crystal & symmetry & system & experiment & method & remark & volume [Å³ per atom] \\
\hline
ScY2Al2N5 & C2/m & - & - & PET-OMat-S (machine-learned potential) & - & 12.1 \\
La$_{4}$NiCu$_{2}$Bi$_{8}$ & I$\bar{4}$2m, no. 121 & - & - & DFT (PBE) & - & 28.4 \\
Mg$_{5}$Ge$_{3}$O$_{8}$ & Cm, no. 8 & 1 GPa & - & DFT-LDA & doubtful: the cell isn't fully relaxed & 10.9 \\
wurtzite Si$_{0.5}$Ge$_{0.5}$ & - & - & - & PET-MAD-S 1.6 (machine-learned potential) & - & 21.4 \\
NbW$_{2}$MoS$_{8}$ & Pmm2, no. 25 & - & - & GFN1-xTB (tight binding) & - & 17.0 \\
ordered AlIn$_{0.5}$Ga$_{0.5}$O$_{3}$ & P$\bar{3}$m1, no. 164 & - & - & DFT-LDA & - & 10.0 \\
Cu2Mn3VO8 & R-3m & - & - & PET-OMat-S (machine-learned potential) & - & 11.0 \\
MoSi3C4 & P3m1 & - & - & PET-MAD-S 1.6 (machine-learned potential) & - & 10.9 \\
Pb$_{2}$ZrNbO$_{6}$ & P4/mmm, no. 123 & - & - & DFT (PBEsol) & - & 13.7 \\
ilmenite-type MgSnO3 & R-3 & at 5 GPa & - & DFT (PBEsol) & - & 11.0 \\
MoSSe & P3m1, no. 156 & - & - & PBE+D3(BJ) & - & 18.5 \\
rutile GeO2 & P42/mnm & -1% biaxial strain in the (001) plane & unstrained GeO2 (P42/mnm): volume = 9.26 Å³/atom (diffraction) & RPBE & - & 10.1 \\
BaNi2P2 & I4/mmm & +1% biaxial strain in the (001) plane & - & DFT (PBE) & - & 18.9 \\
ordered SnS$_{1.75}$Se$_{0.25}$ & R3m, no. 160 & - & - & PET-MAD-S 1.6 (machine-learned potential) & - & 24.0 \\
ordered Cd$_{0.5}$Zn$_{0.5}$S$_{0.5}$Se$_{0.5}$ & P3m1, no. 156 & - & - & RPBE & - & 25.7 \\
Li$_{12}$Mn$_{4}$SO$_{11}$ & Amm2, no. 38 & - & - & DFT (PBEsol) & not the ground state & 10.5 \\
ordered CsSn$_{0.5}$Ge$_{0.5}$Br$_{1.5}$Cl$_{1.5}$ & Pmmm, no. 47 & ε$_{biax}$ = -1.5% in the (001) plane & - & PET-OMAD-S+D3(BJ) (machine-learned potential) & - & 31.0 \\
Pt$_{2}$NiCu$_{3}$ & Cm, no. 8 & ε$_{biax}$ = -2% in the (001) plane & - & EAM (force field) & - & 11.8 \\
ordered Mg$_{0.375}$Zn$_{0.625}$O & P3m1, no. 156 & under uniaxial strain of +2% in the [1$\bar{1}$00] direction & - & rigid-ion Morse (force field) & - & 11.8 \\
CoCu & P2/m & - & - & EAM (force field) & - & 11.4 \\
InGa$_{2}$N$_{3}$ & I$\bar{4}$m2, no. 119 & - & - & r2SCAN meta-GGA & - & 12.7 \\
Cd2InGaAl2O8 & Pm & - & - & DFT (PBE) & - & 12.1 \\
PdAuPb$_{4}$ & I422, no. 97 & ε$_{biax}$ = -1.2% in the (001) plane & - & r2SCAN meta-GGA & - & 24.8 \\
AgInSn2 & C2/m & - & - & PET-OMAD-S (machine-learned potential) & doubtful & 23.8 \\